Within r2SCAN+rVV10, Mo4GeSn3 (P-6m2) is found to have a volume of 17.9 Å³/atom.

Zn<sub>2</sub>Mg<sub>3</sub>O<sub>5</sub> (I4/mmm) was studied in r2SCAN meta-GGA, where its volume equals 9.5 Å³/atom.

Within PET-OMAD-S (machine-learned potential), CuAgSb (F-43m) (-1.5% isotropic strain within the (001) plane) is found to have a volume of 18.7 Å³/atom.

LaKGe<sub>2</sub>O<sub>6</sub> (Imm2) was studied in DFT-LDA, where its volume equals 10.7 Å³/atom.

Al4NAsSb2 (R3m) was studied in DFT (PBEsol), where its volume equals 22.4 Å³/atom.

WC-type RuB (+1% isotropic strain within the (10-10) plane) was studied in PET-OMAD-S (machine-learned potential), where its volume equals 10.0 Å³/atom.

Within PET-MAD-S 1.6 (machine-learned potential), Ag<sub>5</sub>Pd (Cmmm) is found to have a volume of 17.0 Å³/atom.

Within rev-vdW-DF2, Cd<sub>2</sub>KCsCl<sub>4</sub>Br<sub>2</sub> (I4/mmm) is found to have a volume of 30.5 Å³/atom.

Within PET-MAD-S 1.6+D3(BJ) (machine-learned potential), SbS<sub>2</sub> (C2/m) (-0.5% isotropic strain within the (001) plane) is found to have a volume of 22.9 Å³/atom.

BiKSe<sub>2</sub> (R3m) (at 6 GPa) was studied in DFT (PBEsol), where its volume equals 26.4 Å³/atom. Experimentally, BiKSe2 (R-3m) at ambient pressure has a volume of 30.22 Å³/atom (298 K, diffraction).

MnFr<sub>2</sub>I<sub>2</sub>Cl<sub>4</sub> (I4/mmm) (-1% isotropic strain within the (001) plane) was studied in HSEsol, where its volume equals 33.5 Å³/atom.

In5AlAs6 (P3m1) was studied in HSE06 hybrid DFT, where its volume equals 27.5 Å³/atom.

Ga<sub>2</sub>ZnMgSr (I-4m2) (at 4 GPa) was studied in r2SCAN+D3(BJ), where its volume equals 20.1 Å³/atom.

CsLiSnF6 (P312) was studied in SevenNet-0 (machine-learned potential), where its volume equals 19.1 Å³/atom.

Within r2SCAN meta-GGA, Al<sub>2</sub>Co<sub>3</sub>Mo<sub>3</sub> (R32) is found to have a volume of 13.2 Å³/atom.

In<sub>5</sub>Ti<sub>3</sub> (Pmmm) was studied in MACE-MPA-0 (machine-learned potential), where its volume equals 20.1 Å³/atom.

Within HSE06 hybrid DFT, WSr<sub>2</sub>O<sub>5</sub> (C2/c) (-2.4% isotropic strain within the (001) plane) is found to have a volume of 14.2 Å³/atom.

Within PET-OMAD-S+D3(BJ) (machine-learned potential), AlGa<sub>2</sub>NP<sub>2</sub> (I-4m2) (uniaxial strain ∥ [001]: -1.5%) is found to have a volume of 16.5 Å³/atom.

AlAgS<sub>2</sub> (P3m1) was studied in r2SCAN meta-GGA, where its volume equals 18.3 Å³/atom. When it is measured, the volume is 18.14 Å³/atom (diffraction).

Co<sub>6</sub>NbTa (P4/mmm) was studied in MACE-MPA-0 (machine-learned potential), where its volume equals 12.2 Å³/atom.

Within HSE06 hybrid DFT, wolframite-type TaScO<sub>4</sub> (P2/c) (+1.5% isotropic strain within the (010) plane) is found to have a volume of 11.8 Å³/atom.

BaMg2N2 (P-3m1) was studied in N12, where its volume equals 15.3 Å³/atom.

Within DFT-LDA, CsAuCaTe2 (Cmme) is found to have a volume of 35.7 Å³/atom.

Within MS0, W<sub>2</sub>TaHfC<sub>4</sub> (Cmmm) is found to have a volume of 10.9 Å³/atom.